Task: estimate the r2SCAN + SOC result for the Fe-Ni-Ir compound Fe2Ni9Ir (No. 123).
Answer: MAE/V -5.25 MJ/m³ and E_MAE -0.40 meV per magnetic atom

Task: estimate the r2SCAN + SOC result for the manganese chromium selenide Mn3Cr3Se8 (No. 166).
Answer: m_orb(Cr) for M ∥ c -0.002 μ_B and orbital magnetic moment of chromium with spins along the a axis -0.003 μ_B

Task: estimate the r2SCAN + SOC result for Sc4FePt3 (P4/mmm).
Answer: MAE/V -1.62 MJ/m³ and E_MAE -1.4 meV per magnetic atom

Task: estimate the r2SCAN+rVV10 result for the potassium gold bromide KAuBr2 (No. 166).
Answer: magnitude of the Au quadrupole coupling constant 477 MHz and highest pure quadrupole resonance frequency of gold 239 MHz

Q: What does DFT-r2SCAN give for the strontium cobalt iridium boride SrCoIrB2 (No. 119)?
A: The quadrupole asymmetry parameter for iridium is 0.00, the magnitude of the Ir quadrupole coupling constant is 683 MHz and the highest pure quadrupole resonance frequency of iridium is 342 MHz.

Task: estimate the DFT-r2SCAN result for the strontium calcium iridium oxide Sr2Ca2IrO6 (No. 5).
Answer: magnitude of ms(Ir) with SOC 0.12 μ_B and net spin magnetisation including spin-orbit coupling 0.17 μB per formula unit

Q: What does r2SCAN with HSE06 band edges give for niobium incorporated on the zirconium sublattice in barium zirconium oxide BaZrO3 (No. 167) (in the growth that favours it most) (remark: further charges may be stable)?
A: The charge-state +1 formation energy (EF at the VB maximum) is -3.75 eV, the charge-state 0 formation energy (EF at the VB maximum) is 0.10 eV, the charge-state -1 formation energy (EF at the VB maximum) is 4.89 eV and the charge-state -2 formation energy (EF at the VB maximum) is 9.50 eV.

Q: What does r2SCAN + SOC give for the indium aluminum antimonide InAl4Sb5 (No. 44)?
A: The undoped a-axis Seebeck coefficient at 600 K is 68 uV/K.

Task: estimate the DFT-HSE06 result for n-type carriers in aluminum molybdenum oxide Al2Mo3O12 (No. 60) (remark: The electrons are so heavy that they may hop rather than move in bands, which the calculation assumes).
Answer: (PF/τ)_max (300 K) 6.4 ×10¹⁰ W/(m K² s), (PF/τ)_max (600 K) 7.6 ×10¹⁰ W/(m K² s) and (PF/τ)_max (900 K) 7.4 ×10¹⁰ W/(m K² s)

Task: estimate the DFT-r2SCAN result for the iron gallium boride Fe6GaB2 (No. 71).
Answer: elastic stiffness C55 50.3 GPa

Task: estimate the G₀W₀@r2SCAN, plus r2SCAN's shift by spin-orbit coupling result for monazite-type SrCrO4 (on the r2SCAN structure).
Answer: calculated E_gap 5.1 eV
In experiments on it, the band gap is 2.44 eV (powder, UV-visible diffuse reflectance).

Q: What does r2SCAN + SOC give for Ti4Cr9 (R-3m)?
A: The MAE/V is 0.025 MJ/m³ and the E_MAE is 0.0090 meV per magnetic atom.

Q: What does r2SCAN+rVV10 give for the thallium bismuth neptunium sulfide Tl2BiNpS4 (No. 10)?
A: The calculated smallest valence-to-conduction band separation at the same k-point is 0.29 eV.

Task: estimate the DFT-r2SCAN result for La4AuN2 (Cmcm).
Answer: worst-axis ρ0λ 83.4 ×10⁻¹⁶ Ω m²

Q: What does DFT-HSE06 give for the potassium thallium protactinium sulfide KTl2Pa3S8 (No. 160)?
A: The calculated smallest valence-to-conduction band separation at the same k-point is 0.30 eV.

Q: What does r2SCAN with HSE06 band edges give for a barium vacancy in BaAl(BO3)F2 (No. 190) (in the growth that favours it most)?
A: The charge-state +2 formation energy (EF at the VB maximum) is 5.17 eV.